Crystal  Space group  Case  Theory  Remark  Result  measured
Be$_{3}$Pt$_{5}$  P4/mmm, No. 123  -  r²SCAN  -  D$_{calc}$ 16.88 g/cm3; energy above the convex hull of competing phases 0 meV atom⁻¹; energy of cohesion 5.62 eV per atom; N(E$_{F}$) 0.30 per eV per atom  -
AlMo$_{3}$V$_{4}$  P4/mmm, No. 123  elements: metals  GGA-PBEsol  -  lowest E$_{f}$ (antisite pair) -0.63 eV  -
In$_{4}$Sc$_{2}$O$_{9}$  P$\bar{3}$c1, No. 165  -  r²SCAN's harmonic phonons, and in part a learned potential's expansion of a structure that it relaxed and DFT didn't  -  zero-point renormalisation (ZPR) of the bandgap using r2SCAN phonons -391 meV; E$_{g}$(300 K) − E$_{g}$(static) with r2SCAN phonons -489 meV; dE_g/dT near 300 K (r2SCAN phonons) -0.642 meV/K  -
Ta$_{8}$FeLi$_{7}$O$_{24}$  P1, No. 1  -  r²SCAN  -  average volume per atom 10.4 Å³/atom  -
Hg2CdTeSe2  Cmc21  -  r²SCAN+rVV10  -  D$_{calc}$ 7.20 g/cm3; energy above the convex hull of competing phases 44 meV atom⁻¹; energy of cohesion 2.11 eV per atom  -
Sc3Au2In3  P-62m  (10-10) surface  RPBE  -  E$_{ad}$ of O using RPBE -2.51 eV; RPBE adsorption energy of OH -2.11 eV; O adsorption energy minus OH adsorption energy (RPBE) -0.40 eV  -
AlAgMg$_{2}$  Cmcm, No. 63  (001) slab  r²SCAN  -  WF 4.18 eV  -
Y3Cu2Ga  P-3m1  (0001) surface  r²SCAN+rVV10  -  surface energy per unit area 1.35 J/m^2  -
thortveitite-type cadmium pyroarsenate  -  (110) slab  the study of adsorption in HSE06 (starting from r²SCAN's structures)  -  HSE06 ΔE$_{ads}$(H) 0.638 eV  -
TbNi2Si2  I4/mmm  (103) surface, no spin  r²SCAN  -  surface energy per unit area 1.59 J/m^2  -
Zr$_{5}$O$_{2}$  C2/c, No. 15  -  r²SCAN  -  surface energy of the most stable facet and termination 1.85 J/m^2  -
Ag3Al  Pmmn  -  r²SCAN  -  calculated bandgap energy 0.00 eV  -
SnCu$_{2}$Tl$_{2}$Te$_{4}$  Fmm2, No. 42  -  r²SCAN  -  D$_{calc}$ 7.36 g/cm3; energy above the convex hull of competing phases 24 meV atom⁻¹; energy of cohesion 2.92 eV per atom  -
Bi$_{2}$SnZn  I$\bar{4}$2d, No. 122  (110) slab  r²SCAN  on (110), C next to Zn, H to Bi and Zn  kinetic barrier to dissociative adsorption of CH$_{4}$ gas with the r2SCAN meta-GGA 2.098 eV; kinetic barrier to dissociation of surface-bound CH$_{4}$ with the r2SCAN meta-GGA 2.17 eV; CH$_{4}$ dissociation TS energy (r2SCAN) 2.10 eV; E$_{ads}$(dissociated CH$_{4}$, adjacent fragments, r2SCAN) 1.36 eV  -
Hf2TiN3  I4/mmm  interstitial He  r²SCAN  -  binding energy of a single interstitial He atom -4.12 eV; volume occupied by a single inserted He atom 5.7 Å3; total magnetic moment of the cell with one extra He atom relative to the pristine cell 0.00 Bohr magnetons  -
sodium tripolyphosphate  C2/c, No. 15  -  r²SCAN  -  modulus of elasticity in shear 24 GPa; tensile modulus 61 GPa  -
MoNbB  Cmcm, No. 63  -  GGA-PBEsol  -  average volume per atom 12.6 Å³/atom  -
schafarzikite-type NiSb$_{2}$O$_{4}$  -  (210) slab  r²SCAN+U  -  surface energy per unit area 0.50 J/m^2  -
rock-salt CaTe  Fm-3m  -  an optimally tuned hybrid (PBE-based)  -  tuned short-range Fock exchange fraction α 39.5 %; mean-square spread of the Wannier orbital chosen for optimal tuning 2.99 Å²  -
hexagonal perovskite Ta$_{4}$Ba$_{5}$O$_{15}$  -  -  r²SCAN  -  average volume per atom 14.4 Å³/atom  volume 14.29 Å³/atom (298 K, diffraction)
ordered Mg$_{0.5}$Cd$_{0.25}$Zn$_{0.25}$Se  I$\bar{4}$2m, No. 121  -  G0W0@r²SCAN (with r²SCAN's spin-orbit coupling added)  -  calculated direct bandgap E$_{g}$,dir (G0W0 with SOC) 3.18 eV; calculated difference between the direct and fundamental band gaps (G0W0+SOC) 0.00 eV  -
Pt$_{9}$Ho$_{2}$Ge$_{3}$  C2/c, No. 15  neutral Ho vacancy, μ_Ho at the Ho-rich limit  r²SCAN  -  formation enthalpy 4.94 eV  -
CoMgSi$_{2}$  Cmcm, No. 63  (010) slab  RPBE  on (010), N next to Mg, H to Si  DFT-RPBE NH$_{3}$ dissociation barrier starting from the gas-phase molecule 0.15 eV; activation barrier E$_{a}$ for NH$_{3}$(ads) dissociation calculated with the RPBE functional 1.03 eV; RPBE transition-state energy for NH$_{3}$ dissociation 0.153 eV; RPBE dissociative adsorption energy of NH$_{3}$ (adjacent fragments) -1.00 eV  -
antifluorite beryllium carbide  -  -  r²SCAN+rVV10  -  net magnetization 0.00 μ_B/atom  -